First-principles data

- Ac3Si3F2 (Cmcm, No. 63): r2SCAN+rVV10 (remark: the magnetic order is undecided) net magnetic moment μ 0.09 μB/atom
- ThTaN3 (Pnma, No. 62): r2SCAN+rVV10 net magnetic moment μ 0.00 μB/atom
- PbFCl-type lead fluoroiodide: G₀W₀@r2SCAN (with r2SCAN's spin-orbit coupling added) calculated spin-orbit-corrected G0W0 minimum direct gap 3.05 eV, calculated G₀W₀+SOC gap difference E_g(direct) − E_g(fundamental) 0.00 eV
- Li2Pt2H3 (Pmmm): PBEsol volume per atom 9.0 A^3/atom
- KH2F3 (Immm, No. 71): DD-r2SCANH calculated energy gap 14.03 eV
- BaTeO3 (barium tellurite) (Ama2, No. 40): G₀W₀@r2SCAN (with r2SCAN's spin-orbit coupling added) calculated spin-orbit-corrected G0W0 minimum direct gap 4.58 eV, calculated G₀W₀+SOC gap difference E_g(direct) − E_g(fundamental) 0.03 eV
- LaMgSiAs (P-3m1, No. 164): PBEsol net magnetic moment μ 0.00 μB/atom
- SrZnOS (strontium zinc oxysulfide) (P63mc, No. 186): r2SCAN+rVV10 volume per atom 19.2 A^3/atom
- Pb2(CO3)Br2 (lead bromocarbonate) (P4/mbm, No. 127): r2SCAN+rVV10 D_calc 6.73 g/cm3, formation energy ΔE_cp relative to the most competing phases -20 meV/atom, cohesive energy 4.55 eV per atom; vs measured: Pb2(CO3)Br2 (phase not stated): density = 6.55 g/cm³ (single crystal, 288 K, synthetic tetragonal crystals, specific gravity)
- WMo2Te2O15 (P1, No. 1), nonmagnetic calculation: r2SCAN D_calc 5.89 g/cm3, cohesive energy 4.93 eV per atom
- defect chalcopyrite HgAl2S4: HSE06 calculated energy gap 3.22 eV
- KMoO2(AsO4) (Fddd, No. 70): r2SCAN with independent particles and HSE06's gap, at long wavelengths zero-frequency birefringence at the independent-particle level 0.125, zero-frequency IPA refractive index n(0) 1.82
- KF3 (Pnnm), temperature: 300: PET-OMAD, anharmonic (SCPH) (on a structure that the potential relaxed and DFT didn't) static ω_min in the supercell (SCPH, ML potential, T = 300 K) 15 cm⁻¹, static-limit frequency of the lowest-lying mode that doubles the unit cell, from SCPH at room temperature with a machine-learned force field 15 cm⁻¹, static SCPH frequency of the lowest zone-center optical mode (when polar) at room temperature using an MLIP 42 cm⁻¹, anharmonicity measure σ^A at room temperature (SCPH, MLIP) 0.49, vibrational free energy at room temperature from SCPH with a machine-learned potential -22.3 meV/atom
- BaNdO(BO3) (R32, No. 155): r2SCAN, for one domain at 0 K absolute c-axis piezoelectric strain coefficient d_33 0.0 pC/N
- Li3Cu2P2 (P3m1): r2SCAN, for the best-conducting or the mean polarisation (remark: above a zero of ε1 at 1.96 eV that is too damped to count) lowest plasmon energy for the most conductive or the average polarisation 16.18 eV
- PtGe2 (platinum digermanide) (Pnnm, No. 58): r2SCAN volume per atom 17.8 A^3/atom; vs measured: volume = 17.39 Å³/atom (diffraction)
- CsCl-type LiPd (Pm-3m): r2SCAN D_calc 7.26 g/cm3, formation energy ΔE_cp relative to the most competing phases 23 meV/atom, cohesive energy 3.23 eV per atom, N(E_F) 0.28 per eV per atom
- K2Li(SCN)3 (Pna21, No. 33): r2SCAN (remark: without LO-TO splitting) ω_max(Γ) 2124 cm⁻¹
- Ge-fresnoite (barium titanium germanate) (P4bm, No. 100): r2SCAN net magnetic moment μ 0.00 μB/atom
- Rb2SnO3 (Cmc21): optB86b-vdW ΔH_f -1.75 eV per atom
- Li3RhH4 (I4/mmm, No. 139): r2SCAN ΔH_f -0.48 eV per atom
- K2TiP2 (Ibam, No. 72): an independent-particle absorption spectrum (r2SCAN+rVV10, shifted to HSE06's gap) high-frequency dielectric constant ε_∞ in the independent-particle approximation 7.26, zero-frequency birefringence at the independent-particle level 1.084, zero-frequency IPA refractive index n(0) 2.70, spread of the absorption onset energy E_onset between polarisations 0.77 eV, calculated absorption onset relative to the band gap 0.14 eV
- Pb2(BO3)Br (P321, No. 150): HSE06 calculated energy gap 4.26 eV; vs measured: band gap = 3.33 eV (UV absorption edge)
- MgInBr3 (Cmcm, No. 63): HSE06 calculated smallest valence-to-conduction band separation at the same k-point 3.64 eV
- CuGaSi2As4 (I-4, No. 82): r2SCAN volume per atom 21.0 A^3/atom
- PdPtCuGa (P4/nmm, No. 129): r2SCAN intrinsic resistivity at 300 K 7.3 micro-ohm cm
- KRh2Ge2 (I4/mmm): r2SCAN D_calc 6.36 g/cm3, formation energy ΔE_cp relative to the most competing phases 10 meV/atom, cohesive energy 4.40 eV per atom, N(E_F) 0.35 per eV per atom
- Na4Si5O12 (Ima2, No. 46): r2SCAN high-frequency dielectric constant 2.28
- KBr2Cl (Pnma): r2SCAN+rVV10 ω_max at Γ (LO shift excluded) 238 cm⁻¹, frequency of the most intense Raman mode in the 150–450 cm⁻¹ range 218 cm⁻¹, Raman efficiency of the most intense line between 150 and 450 cm⁻¹ 2100.3 10⁻⁹ per cm and steradian, combined scattering efficiency of all Raman peaks from 150 to 450 cm⁻¹ (longitudinal optical phonons omitted) 4616.4 10⁻⁹ per cm and steradian, Raman area ratio A_peak/A_total (strongest peak within 150–450 cm⁻¹ over full spectrum) 27 %
- WS2 (tungsten disulfide) (R-3m, No. 166): r2SCAN+D4 with independent particles and r2SCAN+D4's gap high-frequency dielectric constant ε_∞ in the independent-particle approximation 11.00, spread of the absorption onset energy E_onset between polarisations 0.80 eV; vs measured: WS2 (3R, R3m): electronic permittivity = 6.8 (along c, 77 K, derived from reflectance at 0.83 um, liquid-nitrogen temperature)
- Sr2ZnAs2 (Ibam, No. 72), temperature: 300: Boltzmann equation in PET-MAD, on a structure that the potential relaxed and DFT didn't MLIP-BTE ⟨κ_lat⟩ at room temperature 1.78 W/(m K), lattice contribution to the thermal conductivity at room temperature, maximum over all directions (Boltzmann transport, machine-learnt potential) 2.12 W/(m K), lowest directional lattice thermal conductivity at room temperature from the Boltzmann transport equation with a machine-learning interatomic potential 1.39 W/(m K), κ_ph anisotropy ratio (max/min, 300 K, MLFF + BTE) 1.53, MLIP-BTE average κ_lat at room temperature with no isotope scattering 1.79 W/(m K), avg. phonon linewidth/frequency (300 K, BTE, ML potential) 2.4 %
- KNaSO4 (P3): r2SCAN calculated energy gap 6.07 eV